Co1 Ni1 Si2 (#4) was studied in DFT-PBEsol, where its E_f equals -0.64 eV atom⁻¹.
Within RPA@r2SCAN, In2 Ni5 Sn1 (#139) is found to have an E_f of -0.08 eV atom⁻¹.
As4 Ga4 Hg1 S1 (#160) was studied in DFT-HSE06, where its E_f equals -0.44 eV atom⁻¹.
Within DFT-PBEsol, As4 Ca1 Cd5 (#164) is found to have an E_f of -0.29 eV atom⁻¹.
Au4MnS4 (I-42m) was studied in DFT-HSE06, where its E_f equals 0.03 eV atom⁻¹.
Hg2 Mg1 Se6 Zn3 (#8) was studied in PET-OMAD-S (machine-learned potential), where its E_f equals -0.59 eV atom⁻¹.
Hf2 Pd1 Si2 (#127) was studied in DFT (LDA) (remark: doubtful: it includes the strain energy of another functional's geometry), where its E_f equals -0.93 eV atom⁻¹.
Ag2ZnSnS3Te (Cm) (Cm order with 67% unlike pairs) was studied in DFT-PBEsol, where its E_f equals -0.28 eV atom⁻¹.
Within DFT-r2SCAN, Ba1 O6 Ru1 Sb1 (#149) is found to have an E_f of -1.90 eV atom⁻¹.
Within WC, Al2 In2 N1 P3 (#25) (remark: doubtful: it includes the strain energy of another functional's geometry) is found to have an E_f of -0.43 eV atom⁻¹.
Within DFT-r2SCAN, Au7Pd2In2 (Immm) is found to have an E_f of -0.21 eV atom⁻¹.
Mo4Ag3 (Fmmm) was studied in DFT-HSE06, where its E_f equals 0.55 eV atom⁻¹.
cesium triiodide (#166) was studied in RPA@r2SCAN, where its E_f equals -1.03 eV atom⁻¹. In experiments on CsI3 (Pnma), the formation enthalpy is -361.9 kJ/mol (298.15 K, National Bureau of Standards evaluation of measurements).
Within PET-OMat-S (machine-learned potential), GePbC2 (P3m1) is found to have an E_f of 1.03 eV atom⁻¹.
SrGa2PtO6 (R-3) was studied in MACE-MPA-0 (machine-learned potential), where its E_f equals -1.87 eV atom⁻¹.
Al1 F5 V1 (#71) was studied in mBEEF (remark: doubtful: it includes the strain energy of another functional's geometry), where its E_f equals -3.48 eV atom⁻¹.
Within MACE-MPA-0 (machine-learned potential), Al1 In5 N3 Sb3 (#38) is found to have an E_f of 0.34 eV atom⁻¹.
Within DFT (LDA), NbAu6Zn (P4/mmm) is found to have an E_f of -0.03 eV atom⁻¹.
Within PET-OMat-S (machine-learned potential), In1 Pd4 Sn1 (#65) is found to have an E_f of -0.45 eV atom⁻¹.
Cu3 W1 (#123) was studied in BEEF-vdW, where its E_f equals 0.21 eV atom⁻¹.
Li1 Pt1 V1 Zn1 (#216) was studied in DFT-PBEsol, where its E_f equals -0.38 eV atom⁻¹.
Ba2 Pt6 Si1 (#12) was studied in optB88-vdW (remark: doubtful: it includes the strain energy of another functional's geometry), where its E_f equals -0.53 eV atom⁻¹.
Al3 Bi2 P3 S3 (#25) was studied in PET-OMat-S (machine-learned potential), where its E_f equals -0.36 eV atom⁻¹.
F5 Fr1 Mn1 Tl1 (#47) was studied in r2SCAN+rVV10, where its E_f equals -2.74 eV atom⁻¹.
Within DFT-PBEsol, Cs2 F1 Nb1 O3 (#107) is found to have an E_f of -2.61 eV atom⁻¹.
Br1 Cs1 I6 (#12) was studied in DFT-PBEsol, where its E_f equals -0.67 eV atom⁻¹.
Within PET-OMat-S+D3(BJ) (machine-learned potential), Br1 Er1 Se1 (#59) (remark: not the ground state) is found to have an E_f of -2.02 eV atom⁻¹.
Within vdW-DF-cx, Cr3 Ti2 W1 (#123) (remark: doubtful: it includes the strain energy of another functional's geometry) is found to have an E_f of 0.06 eV atom⁻¹.
Within rSCAN, Ru2NiAl (P4/mmm) (remark: doubtful: it includes the strain energy of another functional's geometry) is found to have an E_f of -0.23 eV atom⁻¹.
Within DFT-r2SCAN, Ge8 Mo1 V3 (#71) is found to have an E_f of -0.09 eV atom⁻¹.
Within DFT-PBEsol, Cd4 Mg4 S7 Se1 (#156) is found to have an E_f of -0.99 eV atom⁻¹.
MoSn2S5Se (P3m1) was studied in rev-vdW-DF2, where its E_f equals -0.48 eV atom⁻¹.